Simulation summary

[HSE06@PBE] Mg2PBr [R3m], (11-20) surface, 8.5 Å film: calculated minimum direct band gap = 2.003 eV
[r²SCAN] Fe3Co4In [Pmmm, #47]: average DOS within approximately ±0.4 eV of the Fermi level = 0.288 states/eV per atom, spin polarisation in the vicinity of the Fermi level = 3.44 %, largest on-site spin moment = 3.076 μ_B
[SevenNet-0 (machine-learned potential)] ordered Hf1.5Zr0.5Mo0.5W0.5N3 [R3, #146]: bulk elastic modulus = 253 GPa
[PBE] KNaTe [Pnma], (001) surface, 18.7 Å film: γ_surf = 0.3 J/m²
[PBEsol] TiPb2S6 [P-3m1, #164], N substituting for S (site 1 of 3), 16.7% N (remark: doubtful: the moment doesn't fit the electron count, so bands are partly filled on this k-mesh): total magnetization of the cell = 0.891 μ_B, largest on-site spin moment = 0.446 μ_B
[PBEsol] MnP [Pnma, #62]: average DOS within approximately ±0.2 eV of the Fermi level = 0.613 states/eV per atom, spin polarisation in the vicinity of the Fermi level = -26.51 %, largest on-site spin moment = 1.308 μ_B; vs experiment: ordered moment = 1.3 μB (for Mn)
[PBE] tetragonal HfO2 (100) surface, 10.7 Å film: EA = 1.9 eV; vs experiment: HfO2 (phase not stated): electron affinity = 2.7 eV
[PBEsol] KHgSb [P63/mmc], (11-20) surface, 9.6 Å film: EA = 3.2 eV
[PBEsol] ordered BaHf0.5Zr0.5O3 [P4/mmm, #123], neutral F interstitial, 30-atom cell, from the pure elements: ΔEf = -0.2 eV
[PBEsol] ordered Sn1.5GeSi0.5N4 [Pm, #6], vanadium substituting for Sn (site 1 of 3), 16.7% V: total magnetization of the cell = 0.924 μ_B, largest on-site spin moment = 0.781 μ_B
[PET-OMat-S+D3(BJ) (machine-learned potential)] MgZnSe2 [P3m1]: volume = 24 Å³ per atom
[HSE06@PBE] PtPdSe4 (001) surface [P21/c, #14], 8.9 Å film: EA = 4.5 eV
[PBE] In2AlSb3 (11-20) surface [P3m1, #156], 9.1 Å film (remark: doubtful: it includes the strain energy of another functional's geometry): γ_surf = 0.4 J/m²
[r²SCAN] ordered Hf0.5Ti0.5O2 (100) surface [I-4m2, #119], 7.8 Å film: calculated Eg = 3.5 eV; vs experiment: Hf0.5Ti0.5O2 (orthorhombic, Pbcn): optical gap = 3.42 eV (film, annealed, indirect allowed transition, XPS Hf:Ti 0.38:0.62, optical absorption)
[PBEsol] PtFe [R-3m], (10-10) surface, 3.9 Å film: work function φ = 4.9 eV
[r²SCAN] chalcopyrite ZnSnAs2 (110) surface, 4.1 Å film: average nearest-neighbour interatomic distance = 2.467 Å, slab thickness d between the centres of the outermost atoms = 2.723 Å, minimum interatomic distance = 2.407 Å